Calculated properties

Na2Se (sodium selenide) in P6_3/mmc / SevenNet-0 (machine-learned potential) / volume per atom: 23.4 Å³ per atom [experimental value: Na2Se (Fm-3m): volume 26.31 Å³/atom (diffraction)]
NbWAl2N4 (niobium tungsten aluminum nitride) in P3m1 / PET-MAD-S 1.6 (machine-learned potential) / Hill-averaged shear modulus GH: 116.8 GPa / E_Hill: 300.3 GPa / C11: 387.4 GPa / C12: 149.1 GPa / C13: 126.5 GPa / C33: 545.2 GPa
SrPbHf2O6 (strontium lead hafnium oxide) in P4/mmm / HSEsol / calculated direct band gap: 4.552 eV
TeMoO6 in P4/mmm, at 5 GPa / DFT (PBEsol) / a: 3.745 angstrom / c-axis length: 7.483 angstrom / volumetric mass density: 5.055 g cm⁻³ / average nearest-neighbor distance ⟨dNN⟩: 1.871 angstrom / mean distance d_avg of the 6 nearest atoms from the Te site: 1.873 angstrom
NbCrSe2 (niobium chromium selenide) in P-6m2, -1% equibiaxial strain in (10-10) / RPBE (remark: not the ground state) / magnetization M: 1.05 μ_B/atom
Sc2InAlN4 (scandium indium aluminum nitride) in R3m, +1.5% equibiaxial strain in (0001) / DFT (PBEsol) / a: 3.180 angstrom / c-axis length: 30.37 angstrom / volumetric mass density: 5.390 g cm⁻³ / average nearest-neighbor distance ⟨dNN⟩: 2.204 angstrom / smallest first-neighbour distance of scandium: 2.223 angstrom / longest center-to-vertex distance in the Sc coordination polyhedron: 2.250 angstrom
YScO3 (yttrium scandium oxide) in P3m1 / GW (G0W0@LDA) / calculated direct band gap: 5.993 eV
RuNbO4 (ruthenium niobium oxide) in I-4m2 / r2SCAN meta-GGA / mean density of states in a window of roughly ±0.2 eV centred on EF: 0.315 states/eV per atom / DOS spin polarization near EF: -83.63 % / maximum spin magnetic moment on a single atom: 0.631 Bohr magnetons / energy per atom referenced to the Cmmm structure: 92.21 meV/atom
Lu-Ni compound LuNi5 in P6/mmm, ε_[1-100] = -1%, uniaxial / MACE-MPA-0 (machine-learned potential) / strain energy per atom: 0.829 meV/atom / σ_uniaxial (tensile > 0): -2.010 GPa
HgPbSe2 (mercury lead selenide) in P3m1 / DFT (PBEsol) / calculated direct band gap: 0.548 eV
Mg2Zn3O5 (magnesium zinc oxide) in Imm2, -1% equibiaxial strain in (001) / DFT (PBEsol) / electron band mass: 0.24 m_e
Se in P3_121, ε_[0001] = +1%, uniaxial / PBE+D3(BJ) / strain energy per atom: 0.563 meV/atom / σ_uniaxial (tensile > 0): 0.670 GPa
AuAlSe2 (gold aluminum selenide) in Pmn2_1, ε_[100] = -1.2%, uniaxial / PBE0@PBE (remark: doubtful: the step to a band edge, which was taken from another method's bands, may not hold here) / calculated direct band gap: 1.621 eV
PbSnAs2 in R3m / PBE+D3(BJ) / volume per atom: 33.6 Å³ per atom
SrMn3Cr4O12 (strontium manganese chromium oxide) in Im-3 / PBE+U / volume per atom: 10.6 Å³ per atom
ZrTiSe4 (zirconium titanium selenide) in P2/m, biaxially strained by +2.4% in the (100) plane, cell otherwise fixed / r2SCAN+D3(BJ) / calculated direct band gap: 0.309 eV
HfNbTi2Si4 in Pmmm, +1.6% biaxial strain in the (100) plane / DFT (PBEsol) / mean density of states in a window of roughly ±0.2 eV centred on EF: 0.585 states/eV per atom / strain energy per atom: 4.819 meV/atom / mean in-plane normal stress in the tension-positive convention: 3.236 GPa
WMoSe3Te in P3m1, ε_[1-100] = -1.5%, uniaxial / HSE06@PBE / calculated direct band gap: 1.347 eV
TaNb5N6 (tantalum niobium nitride) in P-62m, -0.8% equibiaxial strain in (0001) / r2SCAN meta-GGA / mean density of states in a window of roughly ±0.4 eV centred on EF: 0.169 states/eV per atom
PbSnSe2 in R-3m, on the lattice of PbSnS2 / DFT (PBEsol) / compression modulus: 84 GPa
cubic perovskite KCaF3 / DFT (PBEsol) (remark: without LO-TO splitting) / maximum zone-center phonon frequency (no LO-TO splitting): 429 cm^-1
K3RbNa4Te4 in P-43m / DFT (PBEsol) / a: 7.760 angstrom / volumetric mass density: 2.861 g cm⁻³ / average nearest-neighbor distance ⟨dNN⟩: 3.341 angstrom
CsAgO in I4/mmm, +2% biaxial strain in the (001) plane / PET-MAD-S 1.6 (machine-learned potential) / lowest zone-center optical phonon frequency (negative if imaginary): 34.95 cm^-1
BaSrCdO3 in Imm2, on the lattice of BaSrCuO3 / DFT (PBE) / calculated band gap: 0.20 eV
hexagonal CdTe / HSE06@PBE / calculated direct band gap: 1.497 eV [experimental value: CdTe (P63mc): band gap 1.47 eV (film, UV-Vis absorption)]
AlInN2 (aluminum indium nitride) in Cm, biaxially strained by +1.5% in the (001) plane, cell otherwise fixed / r2SCAN+D3(BJ) / orientationally averaged electronic relative permittivity εr,∞: 5.684 / zero-frequency electronic refractive index (directional average): 2.384
Na2MnTiF8 (sodium manganese titanium fluoride) in I-4 / PBE+U / a: 5.360 angstrom / c-axis length: 10.87 angstrom
fcc Ti / DFT (PBE) / volume per atom: 17.3 Å³ per atom [experimental value: Ti (P63/mmc): volume 17.66 Å³/atom (diffraction)]
Ni4GeSi3 in P21 / DFT (PBEsol) / mean density of states in a window of roughly ±0.4 eV centred on EF: 0.281 states/eV per atom
Sn4S5Se3 in P3m1, +1% equibiaxial strain in (0001) / PBE+D3(BJ) / electron band mass: 0.33 m_e
Cu2InAlS4 (copper indium aluminum sulfide) in P-3m1 / DFT (PBEsol) / compression modulus: 74 GPa
ScSbSe2Te in R3m / PBE+D3(BJ) / lowest zone-center optical phonon frequency (negative if imaginary): 61.36 cm^-1